Computed values

Formula; Symmetry; Case; Theory; Remark; Result; measured
sulfur(IV) fluoride (SF₄); P2₁2₁2₁; -; HSE06@PBE; -; theoretical E_g^dir 6.527 eV; -
dihafnium sulfide (Hf₂S); P6₃/mmc; -; PET-MAD-S 1.6 (machine-learned potential); -; min. optical phonon freq. at Γ (imag. as negative) 73.30 cm-1; -
ScBiAl2O6; R3; -; PBE; -; formation enthalpy -2.57 eV atom⁻¹; -
Au₁₄Mn₇Dy₉; I4mm; -; PBE; 4f levels left out; theoretical E_CBM − E_VBM over the mesh k-points only (may exceed the true E_g, taken as 0 if below 0.1 eV) 0.00 eV; -
CdTeMoO₆; -; 2D slab, uniaxial strain of +3% in the sheet plane, transverse to the shortest primitive vector; PBE0@PBE; -; theoretical E_g^dir 5.532 eV; -
ordered AlP₀.₇₅As₀.₂₅; I4̄2m; ε_biax = +0.5% in the (001) plane; LDA; -; volume 20.7 Å3/atom; -
BiScO₄; I4̄; -; r2SCAN; -; formation enthalpy -1.74 eV atom⁻¹; -
tantalum(IV) carbide (TaC); P6₃/mmc; -; PBEsol; -; volume 12.9 Å3/atom; TaC (Fm-3m): volume = 11.04 Å³/atom (diffraction)
Sn₃CGe₂; I4̄m2; ε_biax = +1.5% in the (001) plane; PBE; -; "lattice parameter a 4.173 Å; unit-cell parameter c 17.46 Å; density 5.607 g/cm³; ⟨d_NN⟩ 2.505 Å; shortest Ge–neighbor distance in the first coordination shell 2.636 Å; longest center-to-vertex distance in the Ge coordination polyhedron 2.643 Å"; -
SnTi₂CaO₆; P4/mmm; at the lattice parameters of PbTi₂SnO₆; mBJ; doubtful; theoretical band-gap energy 0.00 eV; -
ordered Si₀.₅Ge₀.₅; P3m1; -; PBE; without LO-TO splitting; top zone-centre optical mode 464 cm-1; Si0.5Ge0.5 (diamond-type random alloy, Fd-3m): highest zone-centre phonon = 490 cm⁻¹ (film, 300 K, Raman scattering)
ordered In₀.₇₅Ga₀.₁₂₅Al₀.₁₂₅N; P3m1; -; GFN1-xTB (tight binding); without LO-TO splitting; top zone-centre optical mode 490 cm-1; -
NaK₅Se₃; P6̄2m; -; PET-OMAD-S (machine-learned potential); -; volume 35.5 Å3/atom; -
ordered In₀.₅GaAl₀.₅O₃; R3; -; MACE-MPA-0+D3(BJ) (machine-learned potential); -; formation enthalpy -2.27 eV atom⁻¹; -
VAlO₃; Pm3̄m; -; r2SCAN; -; volume 9.3 Å3/atom; -
Ga2AlAs3; I-4m2; -; PBEsol; -; total energy minus that of the P4̄m2 configuration in which 44% of pairs are unlike 0.061 meV/atom; -
Ni₄Ti₂Hf₂Si₇; I4/mmm; -; PBE; -; largest atomic spin magnetic moment 0.000 Bohr magnetons; -
VZr₂HfN₄; Pmm2; +2.4% [010] uniaxial strain, lateral dimensions fixed; PET-OMat-S (machine-learned potential); -; "strain energy 9.356 meV/atom; uniaxial stress (+ tensile, − compressive) 10.57 GPa"; -
Mn3Ru3Sn2; P4mm; on the lattice of Mn3Co3Sn2; PBEsol; -; "density of states within about 0.2 eV of the Fermi energy 1.004 states/eV per atom; spin polarization near the Fermi level 7.66 %; largest atomic spin magnetic moment 2.501 Bohr magnetons"; -
Sn3Si5; C2/c; -; PBE0@PBE; -; theoretical E_g^dir 1.642 eV; -
SnCdSi₂O₆; C2/c; ε_biax = -2.4% in the (001) plane; r2SCAN; -; m_e* 1.96 mₑ; -
AlBiSe₃; R3̄c; at the lattice parameters of YAlSe₃; LDA; doubtful; density of states within about 0.2 eV of the Fermi energy 0.124 states/eV per atom; -
Ga6InAs3Sb4; R3m; -; PET-OMat-S (machine-learned potential); -; formation enthalpy -0.17 eV atom⁻¹; -
bismuth disulfide (BiS₂); C2/m; +0.8% uniaxial strain parallel to [100]; PBEsol; -; "hole effective mass m_h* harmonically averaged over directions 0.302 mₑ; strain energy 0.385 meV/atom; uniaxial stress (+ tensile, − compressive) 0.692 GPa"; -
HfWS₂Se₂; Pm; -; r²SCAN+D3(BJ); -; formation enthalpy -1.03 eV atom⁻¹; -
AlNi₆Co; P4/mmm; -; revTPSS; doubtful: it includes the strain energy of another functional's geometry; formation enthalpy -0.21 eV atom⁻¹; -
rocksalt sodium fluoride; -; at a pressure of 3 GPa; r2SCAN; -; theoretical band-gap energy 7.68 eV; NaF (NaCl structure, Fm-3m) at ambient pressure: band gap = 11.6 eV
ordered CdS₀.₆Se₀.₄; R3m; -; PBEsol; -; m_e* 0.08 mₑ; -
spinel cobalt(II,III) sulfide; -; -1.5% uniaxial strain parallel to [001]; PBEsol; -; volume 13.6 Å3/atom; unstrained Co3S4 (Fd-3m): volume = 14.91 Å³/atom (diffraction)
B2 ZnY; -; -; SevenNet-0 (machine-learned potential); -; "aggregate compressional wave velocity V_P 3.966 km/s; transverse acoustic velocity v_T in polycrystalline form 1.908 km/s; elastic-constant Debye temperature T_D 224.6 K"; Debye temperature = 307 K (from the elastic constants, on a single crystal)
NaH₂N; I4̄; at a pressure of 2 GPa; r2SCAN; -; m_e* 0.48 mₑ; -
HgZn₂S₂Te; P3m1; at the lattice parameters of Cd₂HgS₂Te; PET-OMAD-S (machine-learned potential); -; bulk modulus K 25 GPa; -